- Rb2KCu3AsP [R3m]: hybrid DFT (HSE06) volume 26.6 Å³/atom
- Ti2Mo2C3 [P-1]: DFT-PBEsol volume 11.2 Å³/atom
- Ag3Au3Sn4Sb4 [P-1]: PET-MAD-S 1.6 (machine-learned potential) volume 24.6 Å³/atom
- ScHfBi [P4/nmm]: PET-OMAD-S (machine-learned potential) volume 23.4 Å³/atom
- Ta<sub>3</sub>MoW<sub>2</sub>Al<sub>2</sub> [I4mm, #107]: DFT (r2SCAN) volume 16.5 Å³/atom
- Tl2MnBr6 [Fm-3m]: DFT (r2SCAN) volume 30.0 Å³/atom
- La<sub>2</sub>ScAg [P4mm, #99]: DFT-PBEsol volume 26.7 Å³/atom
- Ta<sub>5</sub>Mo<sub>2</sub> [I4/mmm, #139]: DFT (r2SCAN) volume 17.2 Å³/atom
- plutonium antimonide [Fm-3m, #225]: DFT (r2SCAN) volume 31.3 Å³/atom [measured: volume 30.39 Å³/atom (diffraction)]
- Cd4S3Te [Cm]: DFT (r2SCAN) volume 27.7 Å³/atom
- Y<sub>4</sub>Ni<sub>2</sub>Ru<sub>2</sub>Ga [Cm, #8]: DFT-PBEsol volume 19.4 Å³/atom
- CoPd<sub>5</sub> [Cmmm, #65]: MEAM (force field) volume 14.0 Å³/atom
- hexagonal C40 titanium disilicide: HISS volume 13.7 Å³/atom [measured: TiSi2 (Fddd): volume 14.14 Å³/atom (diffraction)]
- Pd6In3Sn5 [Cm]: DFT-PBEsol volume 20.6 Å³/atom
- ZrTiTaGe2 [Cmmm]: DFT (r2SCAN) volume 17.3 Å³/atom
- Ca<sub>4</sub>N<sub>2</sub>BrI [R-3m, #166]: PET-MAD-S 1.6 (machine-learned potential) volume 21.6 Å³/atom
- Rb3K2CuP2 [R-3m]: optB88-vdW volume 30.8 Å³/atom
- YZn<sub>2</sub>Ga<sub>2</sub> [P4/nmm, #129]: DFT-PBEsol volume 17.5 Å³/atom
- NaSmSe<sub>2</sub> [R-3m, #166]: DFT-PBEsol volume 26.0 Å³/atom
- Sn2GeSe3 [P3m1]: hybrid DFT (HSE06) volume 26.2 Å³/atom
- CdAl4P4S [Cm]: DFT-PBEsol volume 21.1 Å³/atom
- Zr<sub>4</sub>TiIn<sub>3</sub> [I4/mmm, #139]: DFT-PBEsol volume 20.8 Å³/atom
- A15 Ta<sub>3</sub>Au [Pm-3n, #223]: PET-OMAD-S (machine-learned potential) volume 17.3 Å³/atom [measured: volume 17.78 Å³/atom (diffraction)]
- Ta<sub>3</sub>C<sub>2</sub> [R-3m, #166]: DFT (r2SCAN) volume 12.7 Å³/atom
- MgZnAl4O8 [Amm2]: DFT-PBEsol volume 8.6 Å³/atom
- rock-salt YSb [Fm-3m]: hybrid DFT (HSE06) volume 29.6 Å³/atom [measured: volume 29.28 Å³/atom (diffraction)]
- Ni<sub>8</sub>Si<sub>7</sub>Ge [R3, #146]: PET-OMat-S (machine-learned potential) volume 11.6 Å³/atom
- Ca2H3Br [P-3m1]: MACE-MPA-0 (machine-learned potential) volume 15.2 Å³/atom
- TiIrRhAl [Imm2, #44]: DFT-PBEsol volume 14.0 Å³/atom
- Zn3SSe2 [Cc]: DFT-PBEsol volume 21.2 Å³/atom
- PtSbSe [Pmn2<sub>1</sub>, #31]: r2SCAN+D3(BJ) volume 22.3 Å³/atom
- KCuFCl<sub>2</sub> [I4/mcm, #140]: DFT (r2SCAN) volume 19.8 Å³/atom